Simulation summary

With r2SCAN+SOC, we obtain for the HfN3Ti2 (10-10) surface in P-3m1 (film thickness 7.9 Å) a work function of 4.1 eV. With PBEsol, we obtain for a neutral Nb vacancy (VNb) in NbO in Pm-3m (supercell of 24 atoms) a density of states within about 0.4 eV of the Fermi level of 0.376 states/eV per atom. With PBEsol, we obtain for the ordered In0.5Ga0.5N (11-20) surface in P3m1 (film thickness 10.1 Å) an ionization energy of 5.4 eV. With LDA, we obtain for the (110) face of white tin (Sn) (film thickness 4.2 Å) a calculated band gap of 0.0 eV. Experiment gives bulk Sn (I41/amd) a band gap of 0 eV (a metal, no gap). Calculations on a neutral Pd vacancy (VPd) (next to 4 Se) in ordered PdTe0.5Se1.5 in P21 (24-atom host supercell, chemical potentials taken from the elemental phases) with PBEsol (remark: doubtful: it includes the strain energy of another functional's geometry) yield a formation energy of 1.9 eV. With rSCAN, we obtain for La3Pt2 in R-3 (remark: doubtful: it includes the strain energy of another functional's geometry) a formation energy of -1.1 eV/atom. Calculations on the IrSi2Ti (010) surface in P21/m (film thickness 8.0 Å) with PBE yield a work function of 4.8 eV. With LDA, we obtain for the AlO4ScZn (11-20) surface in R3m (film thickness 4.8 Å) a calculated band gap of 2.9 eV. Calculations on the GeNiPdSi (100) surface in Pmn21 (film thickness 6.8 Å) with PBE yield a density of states within about 0.2 eV of the Fermi level of 0.383 states/eV per atom. Calculations on ordered Hf0.25Zr0.75N in Pm-3m with PET-OMAD-S (machine-learned potential) yield a volume of 12 Å³/atom. With r2SCAN, we obtain for the TaTi2W3 (11-20) surface in P3m1 (film thickness 4.5 Å) a surface energy of 2.7 J/m2. With PBE0, we obtain for AsKMg in Pmmn ((100) biaxial strain ε∥ = -3%, ordered-cell indexing) a calculated widest gap near the Fermi level of 2.597 eV and a calculated gap between filled and empty levels of 2.597 eV. With PBE, we obtain for GeSiO4 in I41md a volume of 9 Å³/atom. Calculations on substitutional Bi on the W site (BiW) (site 2 of 2) in ordered Ta0.5Nb0.5WS4 in P1 (sublattice concentration 1/4) with LDA (remark: doubtful: it includes the strain energy of another functional's geometry) yield a substitution energy of 5.0 eV. With PET-OMat-S (machine-learned potential), we obtain for neutral interstitial H (H_i) in chalcopyrite CuGaS2 (32-atom host supercell, chemical potentials taken from the elemental phases) a formation energy of 1.3 eV. With LDA, we obtain for the ordered Sn0.2Ge0.8Se0.4Te0.6 (010) surface in Cm (film thickness 4.1 Å) (remark: doubtful) a calculated smallest direct gap of 0.709 eV. With PBE0@PBE, we obtain for the (100) surface of GaPO4 in I-4 (7.4 Å film) an ionization energy of 10.3 eV. With r2SCAN+D3(BJ)-ATM, we obtain for MgCd2Zn3O6 in P31m a longitudinal speed of sound in a polycrystal of 5.470 km/s, a transverse speed of sound in a polycrystal of 2.333 km/s and an elastic Debye temperature of 333.3 K. With MS2, we obtain for ordered MgSi0.5Ge0.5O3 in R3 (remark: doubtful: it includes the strain energy of another functional's geometry) a formation energy of -2.4 eV/atom. Calculations on the (010) surface of Sb4S3Te3 in C2/m (8.2 Å film) with r2SCAN yield an ionization energy of 5.0 eV. With optB88-vdW, we obtain for MoNb in I41/amd a density of states within about 0.2 eV of the Fermi level of 0.594 states/eV per atom. Calculations on the (110) face of cubic diamond (C) (film thickness: 16.4 Å, termination: H) with PBE0@PBE yield an electron affinity of 0.5 eV. Calculations on the AgCo (10-10) surface in R-3m (film thickness 4.7 Å) with PBE yield a work function of 4.5 eV. Calculations on CsCl-type CdSr with r2SCAN yield a volume of 33 Å³/atom. Experimentally, it has a volume of 32.07 Å³/atom (diffraction).